DFT results

## WReS2Se2 (P3m1)
r2SCAN+rVV10 results
theoretical band gap: 0.00 eV

## Sc5AlN6 (P-3m1)
PBE results
remark: doubtful: so small a gap may close between the k-points
theoretical band gap: 0.09 eV

## anti-K2NiF4-type Ca4Sb2O, biaxial ε∥ = -0.8%, (001) plane
HSE06@PBE results
theoretical band gap: 1.68 eV

## In3AlO6 (R3), -1.6% biaxial strain in the (0001) plane
PBE results
theoretical band gap: 1.70 eV

## cubic strontium titanium oxide, biaxial ε∥ = +2%, (001) plane
HSE06 results
theoretical band gap: 3.16 eV
experiment: unstrained SrTiO3 (cubic perovskite, Pm-3m): band gap = 3.2 eV

## MoReS2Se2 (P-6m2), (0001) plane strained biaxially by +1.6%, remaining dimensions unchanged
LDA results
theoretical band gap: 0.00 eV

## thenardite-type silver(I) sulfate, biaxial ε∥ = -1%, (100) plane
HSE06@PBE results
theoretical band gap: 2.99 eV
experiment: Ag2SO4 (Fddd): optical gap = 3.86 eV (at room temperature, by diffuse reflectance, on a polycrystalline sample)

## InGaAlP3 (Imm2), (001) plane strained biaxially by +3%, remaining dimensions unchanged
PBE results
theoretical band gap: 1.04 eV

## Mg3Se2Te (P3m1), +1.5% biaxial strain in the (0001) plane, other dimensions held
mBJ results
theoretical band gap: 2.84 eV

## elemental silicon, freestanding sheet
SCAN results
theoretical band gap: 0.00 eV

## BaCaHf2O6 (Pmm2)
r2SCAN results
theoretical band gap: 4.36 eV

## Li2TaNbO6 (R3), biaxial ε∥ = +0.8%, (0001) plane
LAK results
theoretical band gap: 4.10 eV